{"formula": "Ge5Si3", "sg": "Pm", "case": "+3.6% biaxial strain in the (001) plane", "xc": "vdW-DF2", "calculated bandgap energy [eV]": 0.0}
{"formula": "NiSrF6", "sg": "R-3m, no. 166", "case": "external pressure of 4 GPa", "xc": "M11", "calculated bandgap energy [eV]": 9.7}
{"formula": "hexagonal La2O3", "sg": "P-3m1, no. 164", "xc": "DFT (PBEsol)", "calculated bandgap energy [eV]": 3.8, "experiment": "band gap 6.0 eV"}
{"formula": "ThSi2-type YSi2", "sg": "I4_1/amd, no. 141", "case": "+1.5% axial strain in the [100] direction", "xc": "HISS", "calculated bandgap energy [eV]": 0.0, "experiment": "unstrained YSi2 (phase not stated): band gap 0 eV (metallic, no gap)"}
{"formula": "AuSiAs", "sg": "R3m", "xc": "DFT (r2SCAN)", "calculated bandgap energy [eV]": 1.0}
{"formula": "Cd2RuZr3", "sg": "P4/mmm, no. 123", "case": "with the lattice vectors of Ti3RuCd2", "xc": "hybrid DFT (HSE06)", "calculated bandgap energy [eV]": 0.0}
{"formula": "Zn3Cd2S3Se2", "sg": "Imm2, no. 44", "case": "(010) in-plane biaxial strain of +2%", "xc": "hybrid DFT (HSE06)", "calculated bandgap energy [eV]": 2.1}
{"formula": "Sr4SbBiO", "sg": "I4mm, no. 107", "xc": "mBEEF", "calculated bandgap energy [eV]": 1.4}
{"formula": "In3AlP3Sb", "sg": "Pm, no. 6", "case": "-2.4% axial strain in the [100] direction", "xc": "DFT-LDA", "calculated bandgap energy [eV]": 0.2}
{"formula": "ordered AlTe0.5S0.5", "sg": "R3m, no. 160", "case": "with the lattice vectors of Ga2TeS", "xc": "DFT-LDA", "calculated bandgap energy [eV]": 0.0}
{"formula": "TaHf", "sg": "Fd-3m, no. 227", "case": "with the lattice vectors of HfW", "xc": "DFT (PBEsol)", "calculated bandgap energy [eV]": 0.0}
{"formula": "PdZnSrGe2", "sg": "I-4m2, no. 119", "xc": "hybrid DFT (HSE06)", "calculated bandgap energy [eV]": 0.0}
{"formula": "h-BN", "case": "+0.75% axial strain in the [1-100] direction", "xc": "GW (G0W0 from r²SCAN)", "calculated bandgap energy [eV]": 6.0, "experiment": "unstrained BN (hexagonal (h-BN), P63/mmc): band gap 5.8 eV (reflection)"}
{"formula": "ordered Sn0.25Ge0.125Si0.625", "sg": "P-42m, no. 111", "xc": "PBEsol0", "calculated bandgap energy [eV]": 1.4}
{"formula": "MgTa2Zr", "sg": "P4mm", "xc": "WC", "calculated bandgap energy [eV]": 0.0}
{"formula": "LaSrPSe", "sg": "R3m, no. 160", "case": "(0001) in-plane biaxial strain of +1.6%", "xc": "revM06", "calculated bandgap energy [eV]": 3.0}
{"formula": "ZrSc2ZnN4", "sg": "I-4, no. 82", "xc": "DFT (PBEsol)", "calculated bandgap energy [eV]": 2.6}
{"formula": "CuBiSeO", "sg": "P4/nmm, no. 129", "case": "+1.5% biaxial strain parallel to (001), zero out-of-plane strain", "xc": "r²SCAN0", "remark": "doubtful", "calculated bandgap energy [eV]": 1.9, "experiment": "unstrained CuBiSeO (tetragonal ZrCuSiAs type, P4/nmm): band gap 0.8 eV (powder, 300 K, UV-Vis diffuse reflectance)"}
{"formula": "InNiAuPd", "sg": "Pmmm, no. 47", "xc": "MS-B86bl", "calculated bandgap energy [eV]": 0.0}
{"formula": "chalcopyrite AgAlS2", "sg": "I-42d", "case": "-2% uniaxial strain along [001]", "xc": "GLLB-SC", "calculated bandgap energy [eV]": 3.8, "experiment": "unstrained AgAlS2 (chalcopyrite, I-42d): band gap 3.13 eV"}
{"formula": "Al2SiSe", "sg": "I-42d", "xc": "hybrid DFT (HSE06)", "calculated bandgap energy [eV]": 1.8}
{"formula": "Fe9Ge", "sg": "C2/m, no. 12", "case": "external pressure of 10 GPa", "xc": "HISS", "calculated bandgap energy [eV]": 0.0}
{"formula": "Sc2AgRbS4", "sg": "P-6m2, no. 187", "case": "with the lattice vectors of RbKSc2S4", "xc": "TPSS", "calculated bandgap energy [eV]": 1.9}
{"formula": "ZrSnSe2Te2", "sg": "P3m1", "case": "on the lattice of ZrTiSe2Te2", "xc": "DFT-LDA", "calculated bandgap energy [eV]": 0.0}